| compound | space group | system | method | remark | result | measured |
|---|---|---|---|---|---|---|
| Ni2LaMgP2 | P-3m1 | -1.5% biaxial strain in the (11-20) plane | PBEsol | without LO-TO splitting | maximum zone-center phonon frequency (no LO-TO splitting) 349 1/cm | - |
| CoSi2 | I4/mcm | at 1.5 GPa | PBEsol | - | electronic DOS in a window of about ±0.2 eV centered on the Fermi energy 0.340 states/eV per atom | - |
| h-BN | P6_3/mmc | +3.6% uniaxial strain along [1-100], other dimensions held | rev-vdW-DF2 | - | computed minimum direct energy gap 4.372 eV | BN (hexagonal (layered), P63/mmc): smallest direct gap = 6.42 eV (film, 300 K, photocurrent excitation spectroscopy) |
| Cd2ZnBeS4 | P-42m | - | SevenNet-0 (machine-learned potential) | - | bulk modulus B0 66 GPa | - |